| compound | space group | case | functional | remark | result | expt. |
|---|---|---|---|---|---|---|
| Ta2VC3 | Immm | (001) surface, 9.1 Å film | DFT (LDA) | - | ⟨d$_{NN}$⟩ 2.094 angstrom; slab thickness between the outermost nuclei 7.553 angstrom; shortest interatomic contact 2.050 angstrom | - |
| cubic ScIn$_3$N$_4$ | #221 | - | DFT (LDA) | - | V/N 12.2 Å^3/atom | - |
| C | R-3m | sheet, 1 layer | optB88-vdW | - | electron work function 4.36 eV | C (graphene, P63/mmc): work function = 4.34 eV (monolayer, film) |
| Si$_2$N$_2$O | - | (110) slab, approximately 14 Å thick, with Sb on the outermost N sites | DFT (r2SCAN) | - | theoretical bandgap energy 0.84 eV | - |
| cubic Rb$_2$CrF$_6$ | #225 | - | DFT-PBE | - | total magnetic moment per atom 0.22 μB per atom | - |
| Ti3Zn3N | Fd-3m | neutral Zn vacancy (6-fold site), 28-atom cell | DFT-PBEsol | - | density of states within about 0.4 eV of the Fermi energy 0.766 states/eV per atom | - |
| trigonal Co$_3$PdAg$_5$Sn$_3$ | #156 | - | DFT-PBEsol | doubtful: the cell and its end members may not have kept one structure | enthalpy of mixing ΔH$_{mix}$ from the P3m1 end members Co$_4$Ag$_5$Sn$_3$ and Pd$_4$Ag$_5$Sn$_3$ 20.44 meV per atom | - |
| tetragonal PtCuAl$_2$ | #99 | gold atom occupying a platinum lattice site ($\mathrm{Au_{Pt}}$), site fraction 1/8 | DFT (r2SCAN) | - | unit-cell edge length a 2.813 angstrom; cell parameter along the c axis 7.254 angstrom; mean distance between the dopant and its 12 nearest neighbours 2.749 angstrom; volumetric strain based on volume per atom 0.585 % | - |
| orthorhombic Ba$_3$SrZr$_2$O$_8$ | #38 | - | rigid-ion Morse (force field) | - | compression modulus 112 GPa | - |
| CdSe | P63/mmc | (11-20) surface, 10.2 Å film | PBEsol+D3(BJ) | doubtful: it includes the strain energy of another functional's geometry | specific surface energy 0.87 J m-2 | - |
| monoclinic Si$_2$GeO$_6$ | #5 | - | MACE-MPA-0+D3(BJ) (machine-learned potential) | - | enthalpy of mixing ΔH$_{mix}$ from the P3221 end members SiO$_2$ and GeO$_2$ 7.184 meV per atom | - |
| Ag3AuS2 | R32 | - | HSE06@PBE | - | theoretical E$_g$^dir 2.476 eV | - |